DFT results

TiTa3V8 (space group P3m1), neutral Vac_V (site 2 of 4), periodic cell with 36 atoms
functional: LDA
density of states within about 0.4 eV of the Fermi energy: 1.222 states/eV per atom

W7Ag(100) surface (space group Cmmm), thickness t = 4.7 Å
functional: r²SCAN
mean nearest-neighbour distance: 2.582 angstrom
film thickness measured between the outermost atomic centers: 3.934 angstrom
smallest interatomic separation: 2.466 angstrom

Hf5Si3 (space group P63/mcm), Ca substituting for Hf (15-fold site), 1 in 20
functional: r²SCAN
density of states within about 0.4 eV of the Fermi energy: 0.443 states/eV per atom

Ta3Co6AsP5 (space group P31m), middle pair
functional: HSE03
density of states within about 0.4 eV of the Fermi energy: 0.406 states/eV per atom

Ga3B2NP4(11-20) surface (space group R3m), thickness t = 3.4 Å
functional: optPBE-vdW
EA: 3.97 eV

Hf2Nb2CN3 (space group P4/mmm), neutral Hf_Nb, periodic cell with 32 atoms
functional: r2SCAN+SOC
density of states within about 0.4 eV of the Fermi energy: 0.374 states/eV per atom

CsNaPtAs2(100) surface (space group Cmcm), thickness t = 10.2 Å
functional: r²SCAN
EA: 1.61 eV

barium polonide (BaPo) (space group Fm-3m), (110)-oriented surface, thickness t = 5.0 Å
functional: HSE
ionization potential: 4.76 eV

Cu2InSe2S(010) surface (space group Cc), thickness t = 5.9 Å
functional: r²SCAN
E_surf: 0.55 J m⁻²

ZrTiN (space group C2/m), (010) surface, 9.5 Å film
functional: HSEsol
density of states within about 0.2 eV of the Fermi energy: 0.561 states/eV per atom

CoSn(10-10) surface (space group P63/mmc), thickness t = 13.3 Å
functional: HSE
E_vac − EF: 4.12 eV

ZrPt6Ag (space group P4/mmm), Zn_Pt (next to 4 Ag and 8 Pt), Zn doping level: 8.33%
functional: r2SCAN+SOC
density of states within about 0.4 eV of the Fermi energy: 0.619 states/eV per atom

CaYS2 (space group R-3m), Ta_Ca, substitution level 1/7
functional: r2SCAN+rVV10
remark: doubtful: it includes the strain energy of another functional's geometry
substitution energy: 4.64 eV

Hf3ZrSe5Te3 (space group Cm), P_Se (site 5 of 5), P doping level: 10%
functional: HSE06+D3(BJ)
remark: doubtful: the cell isn't fully relaxed
calculated E_LUMO − E_HOMO: 0.000 eV

lanthanum orthotantalate (LaTaO4) (space group Cmc21), Co_Ta, substitution level 1/4
functional: DD-r2SCANH
calculated widest DOS gap near the Fermi level EF: 2.664 eV
calculated E_LUMO − E_HOMO: 2.664 eV
total magnetization of the cell: 2 Bohr magnetons
maximum local spin moment: 1.814 Bohr magnetons

CdSnWO6(100) surface (space group P42nm), thickness t = 7.3 Å
functional: r²SCAN
E_surf: 0.99 J m⁻²

stannite Cu2HgSiTe4 (space group I-42m), Bi_Cu, substitution level 1/8
functional: HSE
calculated widest DOS gap near the Fermi level EF: 0.446 eV
calculated E_LUMO − E_HOMO: 0.000 eV

BaSr5ZrO8 (space group Immm)
functional: r²SCAN
formation energy from the elements: -3.16 eV per atom

cubic pyrochlore calcium pyroniobate
functional: GGA-PBEsol
cell parameter a: 10.40 angstrom
measured: a = 10.34 Å (diffraction)

BaZn2Al (space group R3m)
functional: r²SCAN
cell parameter a: 4.362 angstrom
lattice parameter c: 18.38 angstrom

SrCuBi(11-20) surface (space group R3m), thickness t = 9.1 Å
functional: SOGGA
EA: 3.25 eV

Hf2ZrCo3(110) surface (space group P4/mmm), thickness t = 8.8 Å
functional: PET-OMat-S (machine-learned potential)
E_surf: 1.48 J m⁻²

CaAlSiO4F (space group C2/c), Sb substituting for Si, 1 in 4
functional: r2SCAN+rVV10
calculated widest DOS gap near the Fermi level EF: 2.664 eV
calculated E_LUMO − E_HOMO: 0.886 eV

YSO(110) surface (space group Cmce), thickness t = 5.1 Å
functional: HISS+SOC
calculated lowest direct bandgap: 3.884 eV